## FeCoPd4Ni5 [Cm], -3% biaxial strain in the (001) plane
r2SCAN results
magnetic moment: 0.91 μB per atom

## CuFeO2 [C2/m]
MS2 results
magnetic moment: 0.00 μB per atom
experiment: CuFeO2 (delafossite, rhombohedral, R-3m): saturation moment per atom = 1.25 μB (powder, in a saturating field, 8 K, pulsed-field magnetization)

## Sc5MnPd4 [P4/mmm], spins alternating (001) planes
r2SCAN results
magnetic moment: 0.00 μB per atom

## Pd6NiBi [P4/mmm]
WC results
magnetic moment: 0.15 μB per atom

## cubic perovskite SrFeO3, +2% biaxial strain in the (111) plane, other dimensions held
r2SCAN results
magnetic moment: 0.80 μB per atom
experiment: unstrained SrFeO3 (Pm-3m): saturation moment per atom = 0.7 μB (in a saturating field, 4 K, pulsed-field magnetization along [111])

## BaLaFeRuO6 [P-421m]
mBEEF results
magnetic moment: 0.66 μB per atom

## CdMnSe2 [Cm]
vdW-DF-cx+U results
magnetic moment: 0.00 μB per atom

## Ba2SrFeO6 [I4/m]
HSE06 results
magnetic moment: 0.40 μB per atom

## FeCoNi5 [Imm2], on the lattice of FeNi5Pt
r2SCAN results
magnetic moment: 1.20 μB per atom

## FeNbF6 [Fm-3m], at 6 GPa
rVV10 results
magnetic moment: 0.38 μB per atom

## fcc Fe [Fm-3m]
WC results
magnetic moment: 2.54 μB per atom
experiment: Fe (fcc, Fm-3m): saturation moment per atom = 2.5 μB (film, metastable fcc, epitaxial, high-spin, lattice constant 3.65 A)

## HfCrRuAl [F-43m], +2.4% biaxial strain in the (111) plane
r2SCAN+SOC results
magnetic moment: 0.75 μB per atom

## MoZrTi2O8 [P422], at 3 GPa
HSE06 results
magnetic moment: 0.17 μB per atom

## ErLi2Au3 [P4/mmm], on the lattice of LaLi2Au3
MS-B86bl results
remark: doubtful: the cell isn't fully relaxed
magnetic moment: 0.42 μB per atom

## Heusler GdAg2In, +4.5% shear strain between [110] and [001]
HISS results
magnetic moment: 1.79 μB per atom

## Sc2MnVO6 [R3]
HSE06 results
magnetic moment: 0.60 μB per atom